{"compound": "wurtzite AlN", "space_group": "P63mc", "system": "-0.8% uniaxial strain along [11-20]", "experimental value": "unstrained AlN (wurtzite, P63mc): band gap 6.2 eV (300 K, direct)", "method": "PBE+D3(BJ)", "calculated smallest direct gap [eV]": 4.347}
{"compound": "Y2ScAlN4", "space_group": "R-3m", "system": "+1% biaxial strain in the (10-10) plane", "method": "DFT-r2SCAN", "calculated smallest direct gap [eV]": 1.698}
{"compound": "AlB2N3", "space_group": "Fmm2, No. 42", "method": "rev-vdW-DF2", "calculated smallest direct gap [eV]": 2.315}
{"compound": "Pb2ZrTiO6", "space_group": "I4mm", "system": "-2% biaxial strain in the (100) plane", "method": "HSEsol", "calculated smallest direct gap [eV]": 3.556}
{"compound": "ordered Ba0.5Sr0.5Hf0.5Zr0.5O3", "space_group": "Pmmm, No. 47", "method": "B3LYP", "calculated smallest direct gap [eV]": 5.429}
{"compound": "AlGa2Sb3", "space_group": "P3m1, No. 156", "method": "HSE06@PBE", "calculated smallest direct gap [eV]": 1.067}
{"compound": "MgN2Si", "space_group": "P3m1, No. 156", "experimental value": "MgN2Si (Pna21): smallest direct gap 6.35 eV (film, optical transmittance)", "method": "HSE03", "calculated smallest direct gap [eV]": 2.713}
{"compound": "ordered GaTe0.5Se0.25S0.25", "space_group": "P3m1, No. 156", "method": "GW (G0W0 from PBE)", "calculated smallest direct gap [eV]": 0.544}
{"compound": "defect chalcopyrite In2Se4Zn", "system": "+2% (001) biaxial strain, out-of-plane dimension fixed", "experimental value": "unstrained In2Se4Zn (thiogallate, I-4): smallest direct gap 1.82 eV (300 K, optical)", "method": "GLLB-SC", "calculated smallest direct gap [eV]": 2.002}
{"compound": "Ta2NbVO10", "space_group": "Pm", "system": "-0.75% uniaxial strain along [001]", "method": "HSEsol", "calculated smallest direct gap [eV]": 3.140}
{"compound": "BBe2F2O3Rb", "space_group": "R32, No. 155", "system": "biaxial ε_∥ = -1.2%, (0001) plane", "experimental value": "unstrained BBe2F2O3Rb (R32): optical gap 8.18 eV (UV absorption edge)", "method": "PBE0@PBE", "calculated smallest direct gap [eV]": 8.629}
{"compound": "BInN2", "space_group": "P3m1, No. 156", "method": "HSE06@PBE", "calculated smallest direct gap [eV]": 1.915}
{"compound": "GeSc2Se2Te2", "space_group": "I-4m2, No. 119", "system": "biaxial ε_∥ = +0.8%, (001) plane", "method": "DFT-PBE", "calculated smallest direct gap [eV]": 0.385}
{"compound": "BeCdSSe", "space_group": "R3m, No. 160", "method": "DFT-HSE06", "calculated smallest direct gap [eV]": 2.114}
{"compound": "Ge5Si11", "space_group": "Pm", "system": "+1% biaxial strain in the (010) plane", "method": "DFT-r2SCAN", "calculated smallest direct gap [eV]": 0.651}
{"compound": "BiNa2O6Sb", "space_group": "R3, No. 146", "system": "biaxial ε_∥ = +1%, (0001) plane", "method": "PBE+D3(BJ)", "calculated smallest direct gap [eV]": 1.432}